DFT results

Formula	Symmetry	System	Functional	Remark	Result	experimental value
potassium lanthanum oxide (KLaO2)	R-3m, no. 166	-	r2SCAN meta-GGA	-	volume 18.6 Å³/atom	volume 18.49 Å³/atom (diffraction)
magnesium cadmium telluride (MgCd3Te4)	Amm2, no. 38	-	r2SCAN meta-GGA	-	density 5.19 g/cm³; energy above competing phases 2 meV/atom; cohesive energy 2.44 eV/atom	-
Ti16Fe15Bi intermetallic	Fm-3m, no. 225	-	r2SCAN meta-GGA	-	shear modulus 49 GPa; Young's modulus 129 GPa	-
Fe2Si3	P-3m1	dilute Cu solute	r2SCAN meta-GGA	-	heat of solution of Cu -0.05 eV; heat of solution of Cu at saturation -0.03 eV; change of volume by one atom of Cu 3.1 Å³	-
scandium indium niobium fluoride (Sc7In8NbF48)	R-3, no. 148	-	r2SCAN meta-GGA	-	shear modulus 22 GPa; Young's modulus 43 GPa	-
Zr5O2N5	C2/m, no. 12	nitrogen self-interstitial	r2SCAN meta-GGA	-	binding energy of one added N atom -1.21 eV; volume that one added N atom takes up 3.3 Å³; change of the cell's net moment with one N atom added 0.00 μB	-
Cs2GeTe3O12	R-3m, no. 166	-	r2SCAN meta-GGA	-	formation energy -1.43 eV/atom	-
lithium zinc tin sulfide (Li2ZnSnS4)	Pmn2_1, no. 31	-	r²SCAN+rVV10	-	net magnetic moment 0.00 μB/atom	-
yttrium niobium boride (YNb15B16)	Cmm2, no. 35	-	r2SCAN meta-GGA	-	shear modulus 196 GPa; Young's modulus 469 GPa	-
Sc4Sn2N	I4/mmm	-	r2SCAN meta-GGA	-	bulk modulus 89 GPa	-
(1 2 0) Sm2Ta3O8S2 surface	Pnnm, no. 58	-	r2SCAN meta-GGA	may be polar	surface energy 1.17 J/m2	-
thallium yttrium nitride (TlY3N2)	P6_3/mmc, no. 194	(10-10)-oriented surface	the study of a molecule's splitting in DFT (r²SCAN, on a path from the gas that only a learned potential relaxed)	on (10−10)	barrier to splitting gaseous H2 in r2SCAN 0 eV	-
Ti3Re2Ni intermetallic	P4/mmm, no. 123	(1 0 3)-oriented surface, without spin polarization	r2SCAN meta-GGA	-	surface energy 2.71 J/m2	-
Ti2Cu intermetallic	I4/mmm, no. 139	(1 0 5)-oriented surface	r2SCAN meta-GGA	-	surface energy 2.19 J/m2	-
indium gallium nitride (InGaN2)	I-42d, no. 122	-	a search for surface states (r²SCAN)	may differ on a face or cut of like energy	theoretical reach of empty surface states into the gap 0.00 eV; theoretical reach of filled surface states into the gap 0.10 eV; theoretical part of the gap that surface states fill 0.10 eV	-
(0 1 0) Ga5P3Te3 surface	Pmm2, no. 25	-	r2SCAN meta-GGA	-	adsorption energy of whole H2 in r2SCAN -0.06 eV	-
(1 0 0) rock salt calcium monoselenide surface	-	-	r²SCAN+rVV10	-	surface energy 0.56 J/m2	-
lithium chromium vanadium oxide (Li3Cr2VO6)	C2/m, no. 12	(2 0 -1)-oriented surface	r2SCAN meta-GGA	-	adsorption energy of CO on a metal or metalloid ion -0.44 eV	-
cobalt indium oxide (Co3In2O8)	C2/m, no. 12	(1 0 1)-oriented surface	r2SCAN meta-GGA	-	work function 5.40 eV	-
barium molybdenum oxide (Ba3MoO6)	R-3, no. 148	-	r²SCAN+rVV10	-	theoretical band gap 2.76 eV	-
manganese cobalt boride (MnCoB3)	Cmcm, no. 63	(0 1 0)-oriented surface	r2SCAN meta-GGA	on (010), next to B and Co	energy of H2's fragments side by side in r2SCAN -0.25 eV	-
silver(II) chloride (AgCl2)	C2/m, no. 12	-	r²SCAN+rVV10	-	formation energy -0.57 eV/atom	-
HfGe2	Cmcm	-	r²SCAN, at 300 K with vibrations	-	volume at 300 K with vibrations by r2SCAN 17.98 Å³ per atom	volume 18.03 Å³/atom (diffraction)
barium magnesium diphosphate (BaMgP2O7)	P2_1/c, no. 14	(1 0 -1)-oriented surface	r2SCAN meta-GGA	-	surface energy 0.78 J/m2	-